DFT results

Compound; Space group; Case; Method; Remark; Result; experiment
rock-salt BaTe; Fm-3m; neutral Te vacancy, 32-atom cell; LDA; doubtful: the moment doesn't fit the electron count, so bands are partly filled on this k-mesh; "calculated largest gap near EF 1.338 eV; calculated occupied-unoccupied gap 0.000 eV"; -
GeN₄SiZn₂; Pc, monoclinic; -; HSE06@PBE; -; "calculated largest gap near EF 4.184 eV; calculated occupied-unoccupied gap 4.184 eV"; -
MnSe; R-3m, rhombohedral; -; LDA; -; "calculated largest gap near EF 0.540 eV; calculated occupied-unoccupied gap 0.540 eV"; MnSe (NaCl type, Fm-3m): band gap 2.5 eV
CGa₂S; R3m, rhombohedral; -; PBEsol+D3; -; "calculated largest gap near EF 0.811 eV; calculated occupied-unoccupied gap 0.811 eV"; -
MoS₄W; Pmma, orthorhombic; -; r2SCAN+D3(BJ); -; "calculated largest gap near EF 0.983 eV; calculated occupied-unoccupied gap 0.983 eV"; MoS4W (alloy, P63/mmc): band gap 1.4 eV (photoluminescence at ambient conditions)
Ag₄MgNa₁₁O₈; C2, monoclinic; -; r2SCAN; -; "calculated largest gap near EF 1.273 eV; calculated occupied-unoccupied gap 0.000 eV"; -
GaS; -; Br substituting for S (Br_{S}) in a sheet, 1 in every 18 substituted; PBEsol; doubtful: the moment doesn't fit the electron count, so bands are partly filled on this k-mesh; "calculated largest gap near EF 1.887 eV; calculated occupied-unoccupied gap 0.000 eV"; -
O₃PbSn; Cmcm, orthorhombic; neutral Sn vacancy (V_{Sn}), cell size N_atoms = 30; B3LYP; doubtful; calculated largest gap near EF 1.988 eV; undoped O3PbSn (Fd-3m): band gap 2.8 eV (powder, UV-vis diffuse reflectance)
Ge₃O₈Ti; C2/m, monoclinic; Bi substituting for Ge (Bi_{Ge}) (site 1 of 2), 16.7% Bi-doped; BLYP; -; "calculated largest gap near EF 0.237 eV; calculated occupied-unoccupied gap 0.000 eV"; -
Al₂GaN₄Sc; Pm, monoclinic; -; PBEsol; -; "calculated largest gap near EF 3.170 eV; calculated occupied-unoccupied gap 3.170 eV"; -
As₂F₁₂KRb; P-1, triclinic; -; PBEsol; -; "calculated largest gap near EF 5.347 eV; calculated occupied-unoccupied gap 5.347 eV"; -
BiCrO₃; R32, rhombohedral; neutral Bi vacancy (V_{Bi}), cell size N_atoms = 30; HSE06; -; "calculated largest gap near EF 1.221 eV; calculated occupied-unoccupied gap 0.188 eV; total spin magnetic moment of the cell 15 μB; largest single-site spin moment (m_max) 2.973 μB"; undoped BiCrO3 (monoclinic distorted perovskite, C2/c): band gap 1.4 eV (powder, soft X-ray emission and absorption)
Ge₅Si₇; P3m1, trigonal; P substituting for Si (P_{Si}) (site 6 of 7), 1 in every 21 substituted; r2SCAN; -; "calculated largest gap near EF 0.590 eV; calculated occupied-unoccupied gap 0.000 eV"; -
GeO₂; C2/m, monoclinic; Nb substituting for Ge (Nb_{Ge}) (5-fold site), 1 in every 12 substituted; PBE; -; "calculated largest gap near EF 1.489 eV; calculated occupied-unoccupied gap 0.000 eV"; undoped GeO2 (rutile, P42/mnm): band gap 4.68 eV
Mg₂O₃Zn; P-3m1, trigonal; -; PBEsol; -; "calculated largest gap near EF 3.043 eV; calculated occupied-unoccupied gap 3.043 eV"; -
As₃KZn₄; P4/mmm, tetragonal; neutral K vacancy (V_{K}), cell size N_atoms = 32; r2SCAN+rVV10; -; "calculated largest gap near EF 0.362 eV; calculated occupied-unoccupied gap 0.000 eV"; -
C₂SiTi; P6₃mc, hexagonal; Sc substituting for Ti (Sc_{Ti}), 1 in every 8 substituted; PBEsol; -; "calculated largest gap near EF 0.672 eV; calculated occupied-unoccupied gap 0.000 eV"; -
HfZrO4; P21; neutral O interstitial, 24-atom cell; HSE06@PBE; -; "calculated largest gap near EF 5.578 eV; calculated occupied-unoccupied gap 5.578 eV"; -
BaMg2Bi2; P-3m1; La substituting for Ba, 1 in 6; PBE; -; "calculated largest gap near EF 0.510 eV; calculated occupied-unoccupied gap 0.000 eV"; -
YInAlGaO6; R3; Sn substituting for In, 1 in 4; HSEsol; -; "calculated largest gap near EF 2.707 eV; calculated occupied-unoccupied gap 0.654 eV; largest single-site spin moment (m_max) 0.174 μB"; -
InN₃ScY; P3m1, trigonal; Zr substituting for Y (Zr_{Y}), 1 in every 4 substituted; r2SCAN; -; "calculated largest gap near EF 1.340 eV; calculated occupied-unoccupied gap 0.000 eV"; -
CuPt-ordered InGaAs2; R3m; neutral As vacancy (next to 1 Ga and 3 In), 28-atom cell; PBE; -; "calculated largest gap near EF 0.464 eV; calculated occupied-unoccupied gap 0.000 eV"; Ga0.5In0.5As (alloy): band gap 0.8 eV (polycrystal, 100 K, direct, n = 5e16 to 2.5e18 cm-3, photoconductivity)
GaInN₂; P3m1, trigonal; P substituting for N (P_{N}) (site 2 of 6), 1 in every 18 substituted; HSE06; -; "calculated largest gap near EF 0.418 eV; calculated occupied-unoccupied gap 0.418 eV"; In0.5Ga0.5N (alloy, wurtzite, P63mc): band gap 1.75 eV (film, 295 K, optical absorption)
Ge₃Si₂; Cm, monoclinic; -; GFN1-xTB (tight binding); -; "calculated largest gap near EF 0.268 eV; calculated occupied-unoccupied gap 0.268 eV"; Si0.4Ge0.6 (alloy, amorphous): optical gap 1.53 eV (film, hydrogenated (about 10 at.% H), E04 gap (absorption 10^4 cm-1), photothermal deflection spectroscopy)
SnGe2SiO8; Imm2; Sb substituting for Ge (site 1 of 2), 1 in 6; BLYP+D3(BJ); -; "calculated largest gap near EF 0.998 eV; calculated occupied-unoccupied gap 0.000 eV"; -
Sr2ZrTiO6; I4/m; -; mBJ; -; "calculated largest gap near EF 3.672 eV; calculated occupied-unoccupied gap 3.672 eV"; -
β-Ge3N4; P63/m; neutral Ge vacancy, 28-atom cell; HSE06; doubtful; calculated largest gap near EF 1.380 eV; -
Ca₂F₆Sr; I4/mmm, tetragonal; In substituting for Ca (In_{Ca}), 25% In-doped; PBE; -; "calculated largest gap near EF 3.397 eV; calculated occupied-unoccupied gap 0.000 eV"; -
M'-O₄TaY; P2/c, monoclinic; neutral Ta vacancy (V_{Ta}), cell size N_atoms = 24; LDA; -; "calculated largest gap near EF 3.084 eV; calculated occupied-unoccupied gap 0.035 eV"; O4TaY (P2/c): optical gap 5.1 eV (at an unstated temperature, from absorption and luminescence, on a powder)
double perovskite MgO₆Sr₂W; I4/m, tetragonal; neutral W-on-Mg antisite defect (W_{Mg}), cell size N_atoms = 40; HSE06; doubtful: the moment doesn't fit the electron count, so bands are partly filled on this k-mesh; "calculated largest gap near EF 2.971 eV; calculated occupied-unoccupied gap 0.000 eV; total spin magnetic moment of the cell 1.5 μB; largest single-site spin moment (m_max) 0.722 μB"; undoped MgO6Sr2W (I4/m): optical gap 3.6 eV (onset of absorption, approximate)
hafnon (HfO₄Si); -; Nb substituting for Hf (Nb_{Hf}), 1 in every 6 substituted; PBEsol; -; "calculated largest gap near EF 3.385 eV; calculated occupied-unoccupied gap 0.764 eV"; undoped HfO4Si (amorphous): band gap 6.0 eV
GeSi; P-3m1, trigonal; neutral Ge-on-Si antisite defect (Ge_{Si}) (next to 4 Si), -1.2% biaxial strain in the (0001) plane, 32-atom supercell; HSE06; -; "calculated largest gap near EF 0.717 eV; calculated occupied-unoccupied gap 0.717 eV"; Si0.5Ge0.5 (alloy, amorphous): optical gap 1.43 eV (film, hydrogenated a-Si,Ge:H, about 50 at.% Ge, magnetron sputtered, Tauc plot)